DFT (PBEsol) gives CuAu-I-type PtMn ((110) plane strained biaxially by +1%) (remark: not the ground state) an ε_⊥ (normal to the (110) plane) of -1.113 %.

DFT (PBE) predicts that GaAlAs2 [C222] has a unit-cell parameter a of 5.739 Å, a b-axis length of 17.23 Å, a c of 5.741 Å, a crystal density of 4.327 g/cc and a ⟨d_NN⟩ of 2.483 Å.

DFT (r2SCAN) gives monoclinic NaLiSc2Hf4O12 [Pm] a mean distance d_avg of the 8 nearest atoms from the Sc site of 2.346 Å.

DFT (r2SCAN) predicts that cubic ZrO2 [Fm-3m] has a mean atomic volume of 11 Å3/atom. In experiments on it, the volume is 11.34 Å³/atom (diffraction).

DFT (PBE) gives cubic RuTe2 [Pa-3] ((001) in-plane biaxial strain of +3%, no out-of-plane cell relaxation) (remark: without LO-TO splitting) a top zone-centre optical mode of 206 cm⁻¹. In the lab, unstrained RuTe2 (Pa-3) shows a highest zone-centre phonon of 247 cm⁻¹ (single crystal, 80 K, far-infrared reflectance peak).

PBE+D3(BJ) gives monoclinic MoCrO3S3 [Pm] (P = 4.5 GPa) a mean atomic volume of 17 Å3/atom.

DFT (PBEsol) gives tetragonal LiFeP [P4/nmm] (uniaxial strain ∥ [001]: +3%, transverse dimensions constant) an average DOS within approximately ±0.2 eV of the Fermi level of 0.521 states/eV per atom, a strain energy per atom of 3.934 meV per atom and an axial stress under uniaxial loading (tensile positive) of 3.108 GPa.

DFT (PBE) predicts that tetragonal Sr2AlBiO6 [P4/mmm] (remark: doubtful) has an average DOS within approximately ±0.2 eV of the Fermi level of 0.076 states/eV per atom.

optB86b-vdW predicts that monoclinic VTiCN [Cm] (remark: doubtful: it includes the strain energy of another functional's geometry) has a formation energy per atom of -1.2 eV atom⁻¹.

PBEsol+U predicts that tetragonal ZrWO5 [I4mm] has a mean atomic volume of 19 Å3/atom.

DFT (PBEsol) gives hexagonal HfCrN2 [P-6m2] a formation energy per atom of -0.9 eV atom⁻¹.

DFT (PBEsol) predicts that orthorhombic Nb2O5 [Pmm2] has a formation energy per atom of -2.7 eV atom⁻¹. In the lab, Nb2O5 (phase not stated) shows a formation enthalpy of -1901 kJ/mol, or -2.815 eV/atom (298 K).

DFT (PBE) gives orthorhombic InAlAsN [Pmm2] (remark: doubtful: the k-mesh, or the interpolation on it, may be too coarse) an average DOS within approximately ±0.2 eV of the Fermi level of 0.273 states/eV per atom.

DFT (PBE) gives monoclinic YAl3O6 [C2/m] (remark: doubtful) a hole conductivity effective mass (directional harmonic mean) of 1.924 m_0.

DFT (PBE) gives rhombohedral La4Zr3O12 [R-3] ((10-10) in-plane biaxial strain of +1.6%, no out-of-plane cell relaxation) an effective mass of electrons of 1.77 m_0.

DFT (r2SCAN) predicts that diamond-cubic Ge [Fd-3m] (remark: doubtful) has a Voigt-Reuss-Hill Poisson ratio ν_VRH of 0.197. Experimentally, it has a Poisson's ratio of 0.28.